| compound | symmetry | case | method | CBM depth below vacuum [eV] | lab value |
|---|---|---|---|---|---|
| rock-salt MgO(110) slab | - | 9.0 Å thick | PBE0@PBE | 2.07 | MgO (Fm-3m): electron affinity 1.2 eV |
| wurtzite InSb | P63mc | (11-20) surface, 9.2 Å film | HSE03 | 3.59 | InSb (F-43m): electron affinity 4.59 eV |